r²SCAN+rVV10 run on La2SbN (C2/c, No. 15) finished: bulk modulus B_0 = 46 GPa
DFT (r2SCAN) run on Ba3GeO5 (I4/mcm, No. 140), (112) slab finished: specific surface energy = 0.77 J/m^2
r²SCAN+rVV10 run on Se2S6 (Fddd, No. 70) finished: cell volume per atom = 26.3 Å³/atom
DFT (r2SCAN) run on PdSn2 (I4/mcm) finished: formation energy per atom = -0.27 eV/atom [experiment: PdSn2 (I41/acd): formation enthalpy = -150 kJ/mol (at 300 K, by direct drop calorimetry)]
hybrid DFT (HSE06) run on Cu2GeSe3 (Cc, No. 9) finished: total magnetic moment per atom = 0.00 μB/atom
DFT (LDA) run on Au3Pt2La (Imm2, No. 44), (110) slab finished: specific surface energy = 1.54 J/m^2
r²SCAN+rVV10 run on ZrB (R-3m, No. 166) finished: total magnetic moment per atom = 0.00 μB/atom
DFT (r2SCAN) run on rhombohedral DyOF (remark: 4f moments left out) finished: total magnetic moment per atom = 0.00 μB/atom
DFT (r2SCAN) run on Os7ScHo2B2 (R3m, No. 160), (11-26) slab finished: specific surface energy = 2.42 J/m^2
HSEsol run on In16PbSe7S16 (Cm, No. 8) finished: cell volume per atom = 30.3 Å³/atom
DFT (r2SCAN) run on NiBO3 (R-3, No. 148) finished: highest magnetic moment on any atom = 1.53 μB, saturation magnetisation μ_0M_s = 0.28 T, energy of the lowest non-ferromagnetic order relative to the ferromagnetic state = 9 meV per magnetic atom
DFT (r2SCAN) run on ordered Rh2Cd0.5Zn0.5Te (I4/mmm, No. 139) finished: G-modulus = 24 GPa, Young modulus = 60 GPa
DFT (r2SCAN) run on Zr2InN3 (P-3m1, No. 164) finished: formation energy per atom = -1.27 eV/atom
DFT (r2SCAN) run on MgLiSiS (R-3m, No. 166) finished: mass per unit volume = 1.93 g cm⁻³, energy above the convex hull of competing phases = 167 meV atom⁻¹, cohesive energy per atom = 3.58 eV/atom
r²SCAN+rVV10 run on GaIn3Se3 (Pnnm, No. 58), (100) slab finished: ionization energy = 4.80 eV
hybrid DFT (HSE06) run on V2O5·3H2O (C2, No. 5) finished: calculated smallest direct gap = 3.33 eV
r²SCAN+U+rVV10 run on Co12Hg2Si16O41Cl8 (Cm, No. 8) finished: mass per unit volume = 3.87 g cm⁻³, energy above the convex hull of competing phases = 36 meV atom⁻¹
DFT (r2SCAN) run on ordered Ga0.25Al0.75N (Pmn2_1, No. 31) finished: formation energy per atom = -1.39 eV/atom
DFT (r2SCAN) run on Dy2O3 (R-3c, No. 167), (11-20) slab finished: specific surface energy = 1.44 J/m^2
r²SCAN+rVV10, against HSE06's band edges run on BaZn2O3 (Cmc21), Li on Zn's site finished: donor ionization energy = 3.17 eV, acceptor CTL w.r.t. VBM = 0.52 eV, energy separation between the deepest defect level and the nearest band edge = 0.52 eV
hybrid DFT (HSE06) run on Ba2AcAlO5 (I4/mcm) finished: cell volume per atom = 15.9 Å³/atom
r²SCAN+rVV10 run on PbInZr2C (P-3m1, No. 164) finished: formation energy per atom = -0.60 eV/atom
r²SCAN+rVV10 run on SnTiO3 (P6_322, No. 182) finished: total magnetic moment per atom = 0.00 μB/atom
r²SCAN+U run on Mn4Ca3NaHSi8O23 (P1, No. 1), neutral Si vacancy defect finished: net moment change per monovacancy (ΔM_vac) = 0.00 μB